VMgGe in P4/nmm, no. 129 by optPBE-vdW → volume per atom 16.9 Å3/atom
Ga2O3 in Ia-3, no. 206 by SevenNet-l3i5 (machine-learned potential) → volume per atom 10.4 Å3/atom; vs measured: Ga2O3 (C2/m): volume = 10.44 Å³/atom (273 K, diffraction)